Relaxed structures from a DFT study of Fe on Pb's site in PbSe (Fm-3m)

They can include metastable forms and reference structures, such as a clean host or a free molecule. Learned potentials proposed many of the starting structures, and made any amorphous part.

A periodic cell (FePb63Se64, atomic moments summing to 3.7 μB), relaxed in r2SCAN+rVV10:
128
Lattice="-12.2813 0 12.2813 0 12.2813 12.2813 -12.2813 12.2813 0" pbc="T T T"
Pb -2.971 3.017 0.06
Se -12.238 12.294 2.939
Pb -6.08 3.08 3.127
Se -3.016 3.08 3.119
Pb -9.15 6.153 3.128
Se -6.087 6.152 3.118
Se -9.157 9.22 3.119
Pb -12.213 9.253 3.094
Pb -15.262 12.292 3.096
Pb -9.151 3.079 6.198
Se -6.085 3.078 6.192
Pb -12.221 6.149 6.204
Se -9.158 6.152 6.191
Pb -6.079 6.151 6.198
Se -3.014 6.152 6.191
Pb -15.29 9.221 6.195
Se -12.229 9.224 6.175
Pb -9.152 9.224 6.194
Se -6.087 9.222 6.19
Pb -18.359 12.291 6.199
Se -15.3 12.292 6.181
Pb -12.209 12.292 6.215
Se -9.159 12.292 6.182
Pb -15.292 15.363 6.196
Se -12.23 15.361 6.176
Pb -12.223 9.21 9.244
Se -12.236 12.294 9.208
Pb -12.224 15.375 9.242
Pb -12.216 3.018 9.305
Se -9.158 3.079 9.261
Pb -15.292 6.148 9.265
Se -12.228 6.14 9.269
Pb -9.15 6.148 9.266
Se -6.087 6.152 9.263
Pb -18.363 9.221 9.267
Se -15.301 9.221 9.257
Se -9.156 9.221 9.259
Pb -6.077 9.223 9.266
Se -3.013 9.223 9.263
Pb -21.46 12.292 9.295
Se -18.377 12.292 9.258
Pb -15.295 12.292 9.263
Pb -9.141 12.292 9.268
Se -6.082 12.292 9.252
Pb -18.363 15.363 9.267
Se -15.301 15.363 9.258
Se -9.157 15.364 9.259
Pb -15.292 18.437 9.266
Se -12.228 18.445 9.269
Se -12.221 2.567 12.338
Pb -18.354 6.15 12.338
Se -15.29 6.14 12.331
Se -9.172 6.147 12.33
Pb -12.212 6.203 12.344
Se -18.382 9.224 12.328
Pb -15.313 9.211 12.335
Se -12.227 9.161 12.331
Pb -9.12 9.219 12.335
Se -6.066 9.222 12.331
Pb -21.462 9.253 12.344
Se -21.62 12.293 12.319
Pb -18.341 12.292 12.347
Se -15.35 12.293 12.322
Se -9.205 12.293 12.323
Pb -5.993 12.293 12.343
Se -3.007 12.293 12.333
Pb -21.463 15.333 12.344
Se -18.381 15.361 12.329
Pb -15.316 15.374 12.334
Se -12.226 15.423 12.331
Pb -9.119 15.366 12.335
Se -6.067 15.364 12.331
Pb -18.354 18.436 12.337
Se -15.289 18.445 12.33
Pb -12.213 18.381 12.344
Se -9.172 18.44 12.33
Pb -15.251 21.568 12.342
Se -12.221 22.021 12.335
Pb -12.199 12.291 12.359
Fe -24.192 12.293 12.648
Pb -15.293 6.15 15.41
Se -12.229 6.147 15.387
Pb -18.363 9.224 15.406
Se -15.298 9.221 15.401
Pb -12.223 9.22 15.437
Se -9.162 9.223 15.396
Pb -21.433 12.291 15.405
Se -18.374 12.292 15.398
Pb -15.289 12.292 15.416
Se -12.235 12.293 15.352
Pb -9.138 12.292 15.42
Se -6.088 12.292 15.399
Pb -24.495 15.333 15.376
Se -21.439 15.364 15.401
Pb -18.364 15.359 15.406
Se -15.299 15.364 15.401
Pb -12.223 15.366 15.438
Se -9.161 15.361 15.396
Pb -21.43 18.43 15.408
Se -18.368 18.432 15.4
Pb -15.292 18.436 15.409
Se -12.229 18.439 15.386
Pb -18.36 21.504 15.409
Se -15.297 21.505 15.4
Pb -15.292 9.223 18.48
Se -12.227 9.222 18.491
Pb -18.353 12.292 18.486
Se -15.305 12.292 18.476
Se -9.159 12.292 18.47
Pb -21.434 15.358 18.475
Se -18.368 15.362 18.471
Pb -15.291 15.361 18.481
Se -12.227 15.363 18.491
Pb -24.502 18.436 18.486
Se -21.44 18.432 18.472
Pb -18.36 18.432 18.479
Se -15.296 18.433 18.471
Pb -21.43 21.504 18.479
Se -18.366 21.505 18.473
Pb -12.214 12.293 18.563
Pb -18.358 15.361 21.548
Se -15.295 15.362 21.544
Pb -21.431 18.435 21.548
Se -18.368 18.433 21.544
Se -21.439 21.505 21.542
Pb -15.253 12.293 21.587
Se -12.225 12.292 21.55
Pb -24.497 21.567 21.588

A periodic cell (FePb26Se27, atomic moments summing to 3.7 μB), relaxed in r2SCAN+rVV10 with forces of up to 0.10 eV/Å left:
54
Lattice="9.2109 0 -9.2109 0 9.2109 -9.2109 9.2109 9.2109 0" pbc="T T T"
Se 9.23 9.215 -15.477
Pb 6.16 9.218 -15.361
Pb 9.241 12.282 -15.371
Se 12.282 12.289 -15.373
Se 15.362 15.351 -15.395
Pb 12.324 15.367 -15.325
Pb 6.163 6.145 -12.279
Se 9.193 6.134 -12.287
Pb 12.297 6.162 -12.251
Se 6.123 9.212 -12.321
Pb 9.197 9.22 -12.326
Se 12.295 9.216 -12.311
Pb 6.16 12.288 -12.287
Se 9.193 12.286 -12.29
Pb 12.292 12.281 -12.257
Se 15.341 12.281 -12.312
Se 12.26 15.355 -12.294
Pb 3.028 9.22 -12.226
Se 6.151 6.135 -9.253
Se 9.274 9.228 -9.291
Se 15.451 9.216 -9.257
Se 6.154 12.289 -9.252
Se 9.185 2.483 -9.214
Pb 6.192 3.061 -9.208
Pb 3.078 6.209 -9.193
Se 12.25 6.151 -9.222
Pb 9.256 6.261 -9.209
Se 3.106 9.217 -9.218
Pb 6.067 9.216 -9.225
Pb 12.332 9.225 -9.171
Pb 3.06 12.228 -9.195
Pb 9.258 12.206 -9.214
Se 12.256 12.29 -9.223
Pb 6.198 15.377 -9.201
Se 9.188 15.939 -9.214
Fe 17.986 9.212 -8.8
Se 6.154 3.074 -6.185
Se 3.07 6.142 -6.164
Se 9.222 6.141 -6.191
Se 6.136 9.213 -6.152
Se 9.224 12.288 -6.19
Pb 3.11 3.074 -6.122
Pb 0.036 6.16 -6.144
Pb 6.18 6.156 -6.135
Pb 3.104 9.222 -6.139
Pb 9.248 9.219 -6.073
Se 12.299 9.216 -6.143
Pb 6.173 12.281 -6.136
Se 3.051 3.074 -3.084
Se 6.132 6.143 -3.104
Pb 6.152 9.22 -3.095
Se 9.196 9.214 -3.131
Pb 0.015 3.007 -3.017
Pb 9.235 6.223 -3.012

A periodic cell (FePb63Se64, atomic moments summing to 3.7 μB), relaxed in r2SCAN+rVV10:
128
Lattice="-12.2813 0 12.2813 0 12.2813 12.2813 -12.2813 12.2813 0" pbc="T T T"
Pb -3.038 3.043 0.011
Fe -12.607 12.285 0.34
Se -12.268 12.285 2.906
Pb -6.13 3.076 3.084
Se -3.058 3.073 3.075
Pb -9.193 6.148 3.084
Se -6.125 6.146 3.081
Pb -12.272 9.244 3.057
Se -9.201 9.215 3.078
Pb -15.339 12.285 3.071
Pb -12.273 15.326 3.057
Se -3.058 6.147 6.148
Se -12.274 9.218 6.135
Se -15.344 12.285 6.139
Se -9.207 12.285 6.13
Pb -15.346 15.359 6.15
Se -12.275 15.354 6.136
Pb -9.205 3.068 6.16
Se -6.134 3.076 6.152
Pb -12.27 6.136 6.16
Se -9.199 6.143 6.151
Pb -6.127 6.146 6.153
Pb -15.345 9.212 6.151
Pb -9.199 9.218 6.151
Se -6.129 9.215 6.152
Pb -18.429 12.285 6.162
Pb -12.286 12.286 6.161
Se -9.207 3.072 9.225
Pb -15.341 6.137 9.218
Se -12.271 6.128 9.225
Pb -9.2 6.136 9.225
Se -6.128 6.144 9.222
Pb -18.42 9.219 9.226
Se -15.345 9.21 9.22
Pb -12.27 9.2 9.195
Se -9.201 9.209 9.223
Pb -6.126 9.219 9.223
Se -3.059 9.216 9.22
Se -18.416 12.285 9.218
Pb -15.351 12.286 9.222
Se -12.26 12.285 9.167
Pb -9.187 12.286 9.207
Se -6.113 12.285 9.224
Pb -18.421 15.351 9.225
Se -15.345 15.36 9.219
Pb -12.272 15.374 9.193
Se -9.201 15.362 9.222
Pb -15.341 18.434 9.217
Se -12.27 18.443 9.225
Pb -21.526 12.285 9.259
Se -12.291 2.559 12.304
Pb -18.415 6.15 12.294
Se -15.326 6.137 12.289
Se -9.203 6.132 12.293
Pb -12.272 6.197 12.295
Se -18.431 9.215 12.294
Pb -15.37 9.221 12.29
Se -12.274 9.167 12.292
Pb -9.171 9.201 12.294
Se -6.119 9.22 12.293
Pb -21.517 9.284 12.296
Se -21.479 12.285 12.29
Pb -18.491 12.285 12.288
Se -15.292 12.285 12.284
Pb -12.291 12.288 12.31
Se -9.147 12.286 12.276
Pb -6.141 12.285 12.301
Se -2.892 12.285 12.278
Pb -21.519 15.286 12.296
Se -18.431 15.354 12.294
Pb -15.373 15.353 12.289
Se -12.273 15.405 12.293
Pb -9.172 15.371 12.293
Se -6.118 15.351 12.293
Pb -18.416 18.422 12.294
Se -15.325 18.433 12.289
Pb -12.272 18.378 12.294
Se -9.203 18.44 12.293
Pb -15.319 21.528 12.293
Se -12.29 22.01 12.304
Se -12.267 6.14 15.347
Pb -21.5 12.285 15.33
Se -12.269 12.286 15.31
Se -12.267 18.432 15.348
Pb -15.34 6.146 15.365
Pb -18.41 9.219 15.364
Se -15.338 9.213 15.359
Pb -12.268 9.221 15.397
Se -9.202 9.213 15.363
Se -18.409 12.285 15.356
Pb -15.337 12.285 15.357
Pb -9.205 12.285 15.368
Se -6.125 12.285 15.356
Pb -12.269 15.349 15.394
Se -21.483 15.356 15.359
Pb -18.412 15.35 15.364
Se -15.338 15.357 15.358
Se -9.202 15.357 15.362
Pb -21.474 18.422 15.366
Se -18.406 18.424 15.362
Pb -15.34 18.425 15.365
Pb -18.41 21.494 15.367
Se -15.338 21.496 15.357
Pb -15.34 9.22 18.436
Se -12.274 9.217 18.449
Pb -18.409 12.285 18.428
Se -15.341 12.285 18.426
Se -9.205 12.285 18.429
Pb -21.481 15.353 18.432
Se -18.412 15.355 18.433
Pb -15.341 15.35 18.435
Pb -24.552 18.435 18.44
Se -21.48 18.427 18.433
Pb -18.409 18.425 18.435
Se -15.339 18.424 18.429
Pb -21.485 21.502 18.442
Se -18.414 21.494 18.434
Pb -12.271 12.285 18.506
Se -12.275 15.354 18.45
Pb -12.276 9.288 21.541
Pb -15.315 12.285 21.517
Se -12.279 12.285 21.487
Pb -12.277 15.284 21.54
Pb -18.408 15.352 21.504
Se -15.341 15.355 21.501
Pb -21.481 18.435 21.506
Se -18.409 18.426 21.504
Se -21.488 21.498 21.506

A periodic cell (FePb26Se27, atomic moments summing to 3.7 μB), relaxed in r2SCAN+rVV10 with forces of up to 0.12 eV/Å left:
54
Lattice="9.2109 0 -9.2109 0 9.2109 -9.2109 9.2109 9.2109 0" pbc="T T T"
Fe 17.891 17.88 -17.858
Se 9.242 9.231 -15.537
Se 12.312 12.282 -15.344
Se 15.375 15.345 -15.33
Pb 15.301 18.4 -15.313
Se 9.238 6.147 -12.266
Se 6.164 9.208 -12.262
Pb 9.205 9.209 -12.265
Se 12.317 9.217 -12.281
Se 9.241 12.304 -12.28
Pb 12.257 12.257 -12.303
Se 15.389 12.282 -12.265
Pb 15.326 15.327 -12.307
Se 12.31 15.361 -12.271
Se 9.304 9.307 -9.286
Pb 9.218 12.242 -9.259
Se 9.243 3.103 -9.209
Pb 9.202 6.032 -9.238
Se 6.174 6.135 -9.198
Se 12.306 6.149 -9.196
Se 3.095 9.218 -9.199
Pb 6.053 9.193 -9.235
Pb 12.259 9.215 -9.223
Se 15.573 9.218 -9.201
Se 6.19 12.274 -9.198
Se 12.333 12.307 -9.198
Pb 15.384 12.272 -9.243
Pb 6.097 15.283 -9.229
Pb 12.276 15.377 -9.241
Se 9.252 15.581 -9.206
Pb 9.197 3.071 -6.221
Pb 6.123 6.114 -6.158
Pb 12.272 6.12 -6.158
Pb 3.097 9.201 -6.184
Pb 6.124 12.265 -6.162
Pb 12.269 12.275 -6.177
Se 6.17 3.058 -6.126
Se 3.09 6.145 -6.131
Se 9.239 6.14 -6.128
Se 6.149 9.204 -6.111
Pb 9.228 9.203 -6.059
Se 12.297 9.213 -6.127
Se 9.245 12.282 -6.137
Pb 9.192 15.286 -6.126
Se 3.103 3.079 -3.059
Pb 6.129 3.054 -3.098
Pb 3.053 6.144 -3.091
Pb 9.2 6.159 -3.093
Pb 6.16 9.197 -3.103
Se 9.221 9.214 -3.075
Pb 9.197 12.223 -3.061
Se 6.176 6.141 -3.049
Pb 12.212 9.201 -3.031
Pb 3.008 3.021 -0.038

A periodic cell (FePb63Se64, atomic moments summing to 3.7 μB), relaxed in r2SCAN+rVV10:
128
Lattice="-12.2813 0 12.2813 0 12.2813 12.2813 -12.2813 12.2813 0" pbc="T T T"
Se -12.291 12.276 2.801
Se -3.085 3.064 3.045
Se -6.157 6.141 3.048
Pb -3.092 6.132 3.046
Se -9.233 9.211 3.046
Pb -6.164 9.207 3.048
Se -6.159 3.065 6.118
Pb -3.089 3.068 6.116
Se -9.232 6.14 6.115
Pb -6.165 6.132 6.12
Se -3.091 6.139 6.115
Pb -0.021 6.127 6.13
Se -12.305 9.213 6.121
Pb -9.23 9.211 6.115
Se -6.161 9.206 6.117
Pb -3.094 9.206 6.12
Se -15.368 12.276 6.114
Se -9.237 12.278 6.097
Pb -6.166 12.274 6.123
Se -12.301 15.343 6.11
Pb -9.235 15.341 6.109
Pb -12.31 12.271 6.181
Se -12.284 12.283 9.116
Se -9.23 3.067 9.188
Pb -6.168 3.064 9.19
Se -12.3 6.132 9.18
Pb -9.235 6.128 9.189
Se -6.158 6.139 9.188
Pb -3.088 6.138 9.185
Se -15.372 9.207 9.191
Pb -12.3 9.183 9.203
Se -9.229 9.207 9.188
Pb -6.16 9.211 9.184
Se -3.087 9.211 9.193
Se -18.44 12.279 9.189
Pb -15.388 12.278 9.196
Pb -9.208 12.28 9.166
Se -6.136 12.277 9.196
Pb -6.154 15.34 9.191
Se -15.37 15.352 9.187
Pb -12.298 15.363 9.171
Se -9.226 15.354 9.185
Se -12.3 18.435 9.19
Pb -9.237 18.424 9.191
Se -9.159 12.285 12.244
Se -2.841 12.277 12.249
Se -12.307 3.035 12.262
Pb -9.278 3.017 12.255
Pb -12.301 6.041 12.26
Se -15.369 6.134 12.259
Se -9.222 6.133 12.258
Pb -6.182 6.113 12.258
Se -18.444 9.213 12.261
Pb -15.376 9.205 12.26
Se -12.304 9.247 12.26
Pb -9.246 9.184 12.256
Se -6.162 9.213 12.262
Pb -3.118 9.187 12.264
Pb -12.345 12.239 12.3
Se -21.548 12.275 12.256
Pb -18.547 12.277 12.251
Se -15.333 12.281 12.26
Pb -6.223 12.271 12.267
Se -18.446 15.347 12.259
Pb -15.397 15.334 12.255
Se -6.148 15.342 12.259
Se -12.297 15.402 12.258
Pb -9.213 15.364 12.253
Se -15.366 18.427 12.26
Pb -12.31 18.358 12.265
Se -9.232 18.434 12.257
Pb -6.173 18.408 12.258
Se -12.302 21.71 12.259
Fe -12.76 24.085 12.721
Pb -12.298 3.059 15.288
Se -12.3 6.135 15.328
Pb -9.233 6.13 15.326
Se -15.373 9.206 15.332
Pb -12.303 9.203 15.332
Se -9.233 9.208 15.329
Pb -6.17 9.197 15.339
Pb -21.51 12.279 15.278
Se -18.445 12.278 15.326
Pb -15.368 12.274 15.323
Se -12.302 12.282 15.293
Pb -9.24 12.278 15.344
Se -6.153 12.275 15.326
Pb -3.103 12.27 15.343
Pb -18.446 15.343 15.325
Se -15.371 15.347 15.329
Pb -6.16 15.35 15.325
Se -21.509 15.35 15.325
Se -9.229 15.35 15.327
Se -18.441 18.417 15.329
Pb -15.379 18.407 15.334
Se -12.303 18.428 15.323
Pb -9.23 18.421 15.323
Se -15.373 21.487 15.332
Pb -12.3 15.331 15.353
Pb -12.306 21.468 15.359
Se -12.304 9.213 18.404
Pb -9.233 9.206 18.403
Se -15.366 12.277 18.405
Se -9.231 12.278 18.4
Pb -6.179 12.275 18.418
Se -18.44 15.346 18.397
Pb -15.371 15.342 18.402
Se -12.301 15.347 18.408
Pb -9.235 15.345 18.404
Se -21.513 18.42 18.396
Pb -18.448 18.411 18.402
Se -15.373 18.418 18.399
Pb -12.303 18.394 18.42
Se -18.443 21.487 18.402
Pb -15.381 21.479 18.408
Pb -12.292 12.275 18.505
Pb -12.298 9.25 21.47
Pb -15.32 12.279 21.468
Se -12.299 12.274 21.507
Pb -9.274 12.279 21.512
Se -15.365 15.349 21.469
Pb -12.299 15.298 21.516
Se -18.438 18.421 21.469
Pb -15.37 18.41 21.471
Se -21.511 21.495 21.468
Pb -18.449 21.488 21.471
Pb -15.33 15.342 24.537
Pb -21.512 21.532 24.537

A periodic cell (FePb26Se27, atomic moments summing to 3.7 μB), relaxed in r2SCAN+rVV10:
54
Lattice="9.2109 0 -9.2109 0 9.2109 -9.2109 9.2109 9.2109 0" pbc="T T T"
Se 9.225 9.217 -15.892
Se 12.28 12.31 -15.356
Se 15.36 15.376 -15.369
Pb 12.279 9.223 -15.328
Se 9.219 6.175 -12.293
Pb 3.087 9.225 -12.259
Se 6.165 9.228 -12.321
Se 12.275 9.237 -12.283
Se 9.218 12.291 -12.289
Pb 12.288 12.297 -12.285
Se 15.37 12.293 -12.301
Se 12.287 15.384 -12.281
Pb 15.357 15.351 -12.305
Pb 9.224 3.059 -12.213
Pb 9.217 9.22 -12.207
Pb 15.409 9.218 -12.228
Pb 6.179 3.049 -9.227
Pb 12.255 3.082 -9.219
Se 9.21 3.169 -9.223
Pb 3.077 6.146 -9.222
Pb 9.223 6.068 -9.228
Se 6.147 6.163 -9.23
Se 12.283 6.168 -9.21
Fe 0.413 8.828 -9.218
Pb 6.131 9.212 -9.221
Pb 12.383 9.223 -9.198
Se 15.316 9.234 -9.235
Se 2.929 9.252 -9.218
Se 9.131 9.332 -9.208
Se 6.139 12.316 -9.23
Pb 9.22 12.315 -9.219
Se 12.275 12.324 -9.21
Se 9.203 15.535 -9.226
Pb 6.207 0.005 -6.205
Pb 9.227 3.048 -6.238
Se 6.149 3.089 -6.166
Pb 6.149 6.155 -6.167
Pb 12.293 6.151 -6.151
Se 6.136 9.232 -6.179
Pb 9.24 9.229 -6.178
Pb 6.156 12.286 -6.158
Pb 9.22 15.375 -6.189
Pb 3.077 3.09 -6.145
Se 3.074 6.166 -6.142
Se 9.218 6.169 -6.146
Se 12.265 9.236 -6.149
Se 9.214 12.296 -6.147
Se 3.069 3.095 -3.068
Pb 6.152 3.087 -3.088
Pb 3.074 6.151 -3.079
Se 6.154 6.168 -3.091
Pb 9.221 6.16 -3.065
Se 9.239 9.219 -2.564
Pb 6.157 6.165 -0.024

A periodic cell (FePb63Se64, atomic moments summing to 3.7 μB), relaxed in r2SCAN+rVV10:
128
Lattice="-12.2813 0 12.2813 0 12.2813 12.2813 -12.2813 12.2813 0" pbc="T T T"
Pb -3.03 3.029 0.001
Pb -6.126 6.127 0.001
Pb -9.203 9.209 0.004
Fe -11.941 11.936 0.003
Se -12.27 12.267 2.534
Pb -12.276 9.239 3.047
Pb -9.242 12.276 3.046
Pb -6.131 3.07 3.068
Se -3.066 3.068 3.069
Pb -9.207 6.141 3.074
Se -6.141 6.141 3.072
Pb -3.068 6.132 3.065
Se -9.213 9.215 3.07
Pb -6.139 9.208 3.073
Pb -9.205 3.072 6.149
Se -6.137 3.068 6.142
Pb -12.275 6.133 6.148
Se -9.21 6.142 6.143
Pb -6.137 6.137 6.142
Se -3.066 6.14 6.14
Se -12.277 9.225 6.138
Pb -9.204 9.206 6.145
Se -6.138 9.209 6.141
Pb -3.068 9.208 6.145
Pb -18.407 12.277 6.14
Se -15.337 12.279 6.132
Se -9.223 12.28 6.138
Pb -15.345 15.348 6.135
Se -12.277 15.339 6.13
Pb -12.275 18.411 6.135
Pb -12.277 12.277 6.209
Pb -6.131 12.276 6.152
Se -9.21 3.07 9.214
Pb -15.346 6.131 9.216
Se -12.279 6.122 9.208
Pb -9.207 6.136 9.218
Se -6.141 6.141 9.21
Pb -18.418 9.205 9.211
Se -15.35 9.211 9.208
Pb -12.28 9.179 9.217
Se -9.211 9.213 9.211
Pb -6.135 9.209 9.216
Se -3.067 9.211 9.213
Se -18.438 12.281 9.214
Pb -15.382 12.281 9.201
Se -12.278 12.283 9.158
Pb -9.182 12.282 9.227
Se -6.119 12.28 9.209
Pb -6.13 15.347 9.217
Pb -18.421 15.352 9.216
Se -15.351 15.353 9.207
Pb -12.279 15.381 9.199
Se -9.208 15.354 9.21
Pb -15.349 18.423 9.215
Se -12.28 18.444 9.213
Pb -12.271 3.027 9.277
Pb -21.515 12.276 9.253
Pb -3.025 12.274 9.284
Se -12.275 3.089 12.283
Se -15.359 6.136 12.28
Pb -12.274 6.074 12.281
Se -9.21 6.144 12.282
Se -18.425 9.217 12.281
Pb -15.347 9.196 12.282
Pb -9.206 9.209 12.285
Se -6.143 9.211 12.281
Pb -3.045 9.235 12.282
Se -12.286 9.266 12.281
Se -21.654 12.281 12.284
Pb -18.41 12.275 12.282
Se -15.406 12.286 12.286
Pb -12.259 12.266 12.291
Se -9.265 12.29 12.282
Pb -6.062 12.273 12.288
Se -3.087 12.278 12.283
Pb -21.514 15.324 12.285
Se -18.43 15.349 12.282
Pb -9.193 15.344 12.286
Pb -15.364 15.361 12.282
Se -12.283 15.391 12.282
Se -6.135 15.354 12.282
Pb -18.421 18.421 12.282
Se -15.353 18.438 12.28
Pb -12.272 18.412 12.282
Se -9.215 18.433 12.283
Se -12.278 21.641 12.283
Pb -12.276 3.027 15.289
Pb -12.281 9.177 15.35
Se -18.447 12.281 15.347
Pb -3.026 12.274 15.286
Pb -21.488 18.416 15.35
Pb -15.35 18.423 15.348
Se -12.281 18.444 15.35
Pb -18.415 21.486 15.348
Se -12.28 6.123 15.353
Se -15.353 9.211 15.354
Se -9.212 9.213 15.355
Pb -15.374 12.281 15.372
Se -12.288 12.285 15.408
Pb -9.17 12.282 15.358
Se -6.125 12.28 15.351
Se -21.493 15.35 15.352
Pb -18.423 15.349 15.35
Se -15.353 15.355 15.355
Pb -12.28 15.38 15.369
Se -9.209 15.354 15.358
Se -18.422 18.422 15.353
Se -15.349 21.494 15.35
Se -12.277 9.225 18.425
Se -15.339 12.279 18.437
Pb -12.269 12.277 18.362
Se -9.225 12.28 18.428
Se -18.419 15.35 18.423
Pb -15.345 15.347 18.431
Se -12.276 15.341 18.434
Pb -21.488 15.351 18.421
Se -21.491 18.422 18.422
Pb -18.417 18.418 18.422
Se -15.347 18.421 18.422
Pb -21.483 21.484 18.425
Se -18.419 21.491 18.422
Pb -15.349 21.488 18.418
Se -15.345 15.348 21.494
Pb -21.487 18.421 21.494
Se -18.421 18.422 21.491
Pb -24.554 21.52 21.52
Se -21.492 21.495 21.495
Se -12.269 12.268 22.035

A periodic cell (FePb26Se27, charge +1, atomic moments summing to 4.4 μB), relaxed in r2SCAN+rVV10:
54
Lattice="9.2109 0 -9.2109 0 9.2109 -9.2109 9.2109 9.2109 0" pbc="T T T"
Pb 15.338 15.35 -18.403
Fe 18.404 18.068 -18.06
Se 9.198 9.154 -15.592
Pb 6.129 9.191 -15.32
Se 12.271 12.264 -15.342
Pb 15.345 12.267 -15.328
Pb 12.284 15.322 -15.328
Se 15.351 15.341 -15.349
Se 9.18 6.123 -12.256
Pb 12.262 6.119 -12.26
Se 6.104 9.189 -12.259
Pb 9.193 9.191 -12.265
Se 12.225 9.191 -12.268
Pb 6.122 12.276 -12.254
Se 9.179 12.257 -12.269
Pb 12.263 12.26 -12.257
Se 15.322 12.253 -12.266
Se 12.244 15.345 -12.254
Pb 15.32 15.317 -12.265
Pb 12.237 18.409 -12.24
Se 9.184 9.292 -9.277
Pb 6.172 3.039 -9.19
Se 9.187 3.03 -9.199
Pb 12.218 3.048 -9.187
Pb 9.185 5.966 -9.2
Se 6.119 6.139 -9.201
Se 12.259 6.142 -9.194
Se 2.504 9.208 -9.197
Pb 6.159 9.192 -9.198
Pb 12.2 9.195 -9.185
Se 15.894 9.208 -9.186
Pb 9.19 12.243 -9.196
Se 6.127 12.261 -9.2
Se 12.245 12.26 -9.192
Pb 12.25 15.341 -9.187
Se 9.195 15.645 -9.167
Se 9.204 12.251 -6.151
Se 6.139 3.045 -6.141
Pb 3.07 3.062 -6.114
Pb 9.206 3.068 -6.142
Se 3.061 6.133 -6.126
Pb 6.123 6.111 -6.122
Se 9.204 6.101 -6.122
Pb 3.099 9.193 -6.129
Se 6.132 9.193 -6.134
Se 12.268 9.196 -6.143
Pb 9.204 15.277 -6.085
Pb 9.212 9.187 -6.013
Se 6.11 6.131 -3.053
Pb 9.189 6.131 -3.092
Se 9.184 9.181 -3.052
Se 3.033 3.048 -3.046
Pb 6.177 9.192 -3.028
Pb 9.196 12.231 -3.039

A periodic cell (FePb63Se64, charge +1, atomic moments summing to 4.4 μB), relaxed in r2SCAN+rVV10:
128
Lattice="-12.2813 0 12.2813 0 12.2813 12.2813 -12.2813 12.2813 0" pbc="T T T"
Fe -12.275 11.926 0.355
Se -12.276 12.236 2.799
Pb -6.131 3.074 3.073
Se -3.06 3.06 3.061
Pb -9.196 6.13 3.076
Se -6.135 6.137 3.066
Pb -3.069 6.133 3.072
Pb -12.276 9.16 3.117
Se -9.207 9.209 3.064
Pb -6.13 9.198 3.076
Pb -9.205 3.07 6.144
Se -6.137 3.065 6.137
Pb -3.067 3.072 6.134
Se -9.208 6.135 6.138
Pb -6.137 6.133 6.141
Se -3.067 6.137 6.134
Se -12.278 9.207 6.145
Pb -9.201 9.201 6.143
Se -6.137 9.209 6.138
Pb -3.068 9.202 6.137
Pb -18.421 12.281 6.146
Se -15.344 12.275 6.101
Se -9.213 12.275 6.094
Se -12.277 15.337 6.125
Pb -12.277 18.406 6.142
Pb -12.277 12.269 6.194
Se -12.278 12.276 9.13
Se -9.213 3.062 9.21
Pb -6.144 3.071 9.205
Se -12.28 6.126 9.202
Pb -9.211 6.13 9.205
Se -6.141 6.139 9.211
Pb -3.069 6.141 9.201
Se -15.35 9.208 9.212
Pb -12.28 9.175 9.211
Se -9.21 9.209 9.212
Pb -6.137 9.207 9.204
Se -3.064 9.212 9.21
Se -18.428 12.278 9.219
Pb -15.374 12.279 9.165
Pb -9.187 12.279 9.178
Se -6.13 12.278 9.216
Se -15.352 15.347 9.206
Se -9.207 15.347 9.206
Pb -12.279 15.364 9.184
Se -12.28 18.434 9.207
Pb -15.293 3.046 12.279
Pb -9.263 3.049 12.276
Se -12.279 3.061 12.287
Se -15.348 6.117 12.279
Pb -12.28 6.06 12.276
Se -9.213 6.118 12.28
Pb -21.493 9.238 12.279
Se -18.43 9.226 12.281
Pb -15.353 9.168 12.275
Pb -9.207 9.168 12.277
Se -6.13 9.227 12.281
Pb -3.064 9.239 12.282
Se -12.281 9.257 12.282
Pb -12.275 12.242 12.306
Se -22.083 12.281 12.27
Pb -18.34 12.278 12.274
Se -15.401 12.279 12.275
Se -9.158 12.28 12.267
Pb -6.219 12.277 12.277
Se -2.465 12.282 12.27
Se -18.426 15.335 12.28
Se -6.133 15.336 12.28
Pb -15.37 15.377 12.275
Se -12.28 15.396 12.275
Pb -9.189 15.375 12.275
Pb -18.427 18.409 12.28
Pb -12.28 18.352 12.279
Pb -6.134 18.407 12.28
Se -15.346 18.454 12.279
Se -9.214 18.451 12.28
Se -12.278 21.747 12.323
Pb -12.276 3.082 15.313
Se -12.277 6.118 15.346
Se -15.34 9.208 15.344
Se -9.21 9.209 15.345
Pb -21.49 12.274 15.313
Se -18.427 12.276 15.33
Se -12.278 12.269 15.281
Se -6.127 12.276 15.324
Pb -3.051 12.274 15.318
Se -21.493 15.34 15.342
Se -15.348 15.34 15.347
Se -9.205 15.341 15.346
Se -18.419 18.418 15.347
Se -12.277 18.413 15.345
Se -15.347 21.49 15.347
Pb -12.273 9.199 15.353
Pb -15.335 12.276 15.373
Pb -9.199 12.277 15.389
Pb -12.275 15.329 15.37
Pb -18.417 15.354 15.354
Pb -21.482 18.413 15.355
Pb -15.355 18.41 15.357
Pb -18.419 21.477 15.358
Se -12.279 9.207 18.431
Pb -18.409 12.281 18.426
Se -15.347 12.275 18.433
Se -9.217 12.275 18.428
Pb -21.486 15.349 18.415
Se -18.417 15.347 18.418
Pb -15.347 15.347 18.424
Se -12.277 15.341 18.424
Se -21.49 18.418 18.416
Pb -18.418 18.413 18.422
Se -15.348 18.416 18.419
Pb -12.277 18.391 18.439
Pb -21.485 21.479 18.421
Se -18.42 21.491 18.419
Pb -15.355 21.478 18.424
Pb -12.275 12.273 18.492
Pb -12.278 9.243 21.467
Pb -15.283 12.275 21.505
Se -12.279 12.27 21.476
Pb -9.268 12.276 21.504
Pb -18.413 15.348 21.487
Se -15.344 15.342 21.491
Pb -12.277 15.31 21.52
Pb -21.49 18.419 21.484
Se -18.419 18.42 21.493
Pb -15.348 18.408 21.486
Se -21.494 21.493 21.492
Pb -18.421 21.484 21.485
